First-principles data

crystal	space group	case	functional	result	experiment
AgBiK₂	No. 63	-	DFT (PBE)	lattice constant a 10.79 Å; lattice constant b 8.479 Å; lattice constant c 6.472 Å; density 4.433 g/cm³; mean distance to the nearest neighbour 3.239 Å; shortest distance from Bi to its first shell of neighbours 2.820 Å	-
Al₄Mn₃Si₂	No. 5	-	DFT (PBE)	lattice constant a 4.558 Å; lattice constant b 7.827 Å; lattice constant c 12.93 Å; β of the conventional cell 99.90 °	-
ordered ZnTe₀.₅S₀.₂₅Se₀.₂₅	No. 38	P = 4 GPa	DFT (PBEsol)	lattice constant a 4.021 Å; lattice constant b 8.046 Å; lattice constant c 11.29 Å; density 5.708 g/cm³; mean distance to the nearest neighbour 2.396 Å; shortest distance from Te to its first shell of neighbours 2.534 Å	-
Ba2LaSbO6	C2/m	at 3 GPa	DFT (PBEsol)	lattice constant a 10.44 Å; lattice constant b 6.021 Å; lattice constant c 6.101 Å; density 6.696 g/cm³; mean distance to the nearest neighbour 2.174 Å; shortest distance from La to its first shell of neighbours 2.325 Å	-
Cr₂MoSi₆	No. 21	under biaxial strain of +1% in the (001) plane	DFT (PBE)	lattice constant a 4.550 Å; lattice constant b 7.832 Å; lattice constant c 6.406 Å; density 5.360 g/cm³; mean distance to the nearest neighbour 2.479 Å; shortest distance from Mo to its first shell of neighbours 2.552 Å	-
HfSnS4	Cmmm	-0.8% biaxial strain in the (001) plane	DFT (r2SCAN)	lattice constant a 8.429 Å; lattice constant b 8.553 Å; lattice constant c 3.763 Å; density 5.209 g/cm³; mean distance to the nearest neighbour 2.506 Å; shortest distance from S to its first shell of neighbours 2.502 Å	-
La₂LiO₆Ta	No. 14	under biaxial strain of -1% in the (001) plane	DFT (PBEsol)	lattice constant a 5.529 Å; lattice constant b 5.701 Å; lattice constant c 9.677 Å; density 7.416 g/cm³; mean distance to the nearest neighbour 2.075 Å; shortest distance from O to its first shell of neighbours 1.981 Å	La2LiO6Ta (P21/c): a = 5.621, b = 5.776 Å (powder X-ray diffraction, on the paper's own axes)
YInAl2N4	Pmmm	at 5 GPa	DFT (PBEsol)	lattice constant a 3.158 Å; lattice constant b 4.489 Å; lattice constant c 6.221 Å; density 5.907 g/cm³; mean distance to the nearest neighbour 2.205 Å; shortest distance from Al to its first shell of neighbours 2.200 Å	-
ordered Si₀.₅Sn₀.₅	No. 51	under biaxial strain of -1.2% in the (100) plane	DFT (PBEsol)	lattice constant a 4.200 Å; lattice constant b 4.194 Å; lattice constant c 5.945 Å; density 4.656 g/cm³; mean distance to the nearest neighbour 2.497 Å; shortest distance from Si to its first shell of neighbours 2.426 Å	-
MnO₂SSr	No. 123	-	DFT (LDA)	lattice constant a 3.835 Å; lattice constant c 4.534 Å; density 5.145 g/cm³; mean distance to the nearest neighbour 2.146 Å	-
WMoTe4	P-3m1	+1% biaxial strain in the (0001) plane	rev-vdW-DF2	lattice constant a 3.570 Å; lattice constant c 28.03 Å; density 8.482 g/cm³; mean distance to the nearest neighbour 2.740 Å; shortest distance from W to its first shell of neighbours 2.743 Å; longest distance from W to its first shell of neighbours 2.743 Å	-
ordered In₀.₅Al₀.₅N	No. 160	-	DFT (PBEsol)	lattice constant a 3.301 Å; lattice constant c 16.39 Å; density 5.468 g/cm³; mean distance to the nearest neighbour 1.951 Å	-
SrCuVF6	P-31c	-	PBE+U	lattice constant a 5.545 Å; lattice constant c 10.41 Å	-
wurtzite MgO	-	P = 3 GPa	DFT (PBEsol)	lattice constant a 3.465 Å; lattice constant c 4.162 Å; density 3.093 g/cm³; mean distance to the nearest neighbour 2.001 Å; shortest distance from O to its first shell of neighbours 2.001 Å; longest distance from O to its first shell of neighbours 2.081 Å	MgO (periclase, Fm-3m) at ambient pressure: density = 3.6 g/cm³ (298 K)
ordered Ta₁.₅Nb₀.₅O₅	No. 8	-	DFT (PBEsol)	lattice constant a 7.685 Å; lattice constant b 7.724 Å; lattice constant c 6.790 Å; density 6.839 g/cm³; mean distance to the nearest neighbour 1.931 Å; β of the conventional cell 106.5 °	-
C₅Ta₄	No. 87	under biaxial strain of -1% in the (001) plane	DFT (PBE)	lattice constant a 6.980 Å; lattice constant c 4.412 Å; density 12.11 g/cm³; mean distance to the nearest neighbour 2.148 Å; shortest distance from C to its first shell of neighbours 2.144 Å; longest distance from C to its first shell of neighbours 2.246 Å	-
ordered Na₀.₅Li₀.₅NiO₂	No. 12	under biaxial strain of -1% in the (001) plane	DFT (PBE)	lattice constant a 9.963 Å; lattice constant b 2.806 Å; lattice constant c 5.428 Å; density 4.662 g/cm³; mean distance to the nearest neighbour 1.973 Å; shortest distance from Li to its first shell of neighbours 2.156 Å	-
Ge₂Te₅V₂	No. 164	ordering with P3̄m1 symmetry, 29% of pairs unlike	rVV10	lattice constant a 4.124 Å; lattice constant c 16.61 Å; density 6.008 g/cm³; mean distance to the nearest neighbour 2.867 Å	-
F₆MnW	No. 148	under biaxial strain of -0.8% in the (0001) plane	DFT (PBE)	lattice constant a 5.599 Å; lattice constant c 14.38 Å; density 4.500 g/cm³; mean distance to the nearest neighbour 2.004 Å; shortest distance from F to its first shell of neighbours 1.987 Å; longest distance from F to its first shell of neighbours 2.121 Å	-
CrCs₂S₂	No. 72	-	DFT (PBEsol)	lattice constant a 7.095 Å; lattice constant b 13.84 Å; lattice constant c 6.381 Å; density 4.050 g/cm³; mean distance to the nearest neighbour 2.828 Å	-
SnCdTe2	P-6m2	-	rev-vdW-DF2	lattice constant a 4.490 Å; lattice constant c 17.73 Å; density 5.217 g/cm³; mean distance to the nearest neighbour 2.881 Å; shortest distance from Sn to its first shell of neighbours 3.018 Å; longest distance from Sn to its first shell of neighbours 3.018 Å	-
AgCo₅Cu₂	No. 6	under biaxial strain of -0.8% in the (100) plane	DFT (PBE)	lattice constant a 5.146 Å; lattice constant b 4.118 Å; lattice constant c 5.159 Å; density 9.185 g/cm³; mean distance to the nearest neighbour 2.473 Å; shortest distance from Ag to its first shell of neighbours 2.556 Å	-
ordered ZnSe₀.₅Te₀.₅	No. 156	under uniaxial strain of +3% in the [0001] direction	DFT (PBE)	lattice constant a 4.186 Å; lattice constant c 7.123 Å; density 5.183 g/cm³; mean distance to the nearest neighbour 2.559 Å; shortest distance from Se to its first shell of neighbours 2.525 Å; longest distance from Se to its first shell of neighbours 2.552 Å	-
SiO2	P6222	-1% biaxial strain in the (0001) plane	DFT (PBE)	lattice constant a 5.056 Å; lattice constant c 5.654 Å; density 2.391 g/cm³; mean distance to the nearest neighbour 1.620 Å; shortest distance from O to its first shell of neighbours 1.620 Å; longest distance from O to its first shell of neighbours 1.620 Å	unstrained SiO2 (β-quartz, P6222): a = 4.999, c = 5.459 Å, density = 2533 kg/m³ (high-temperature phase)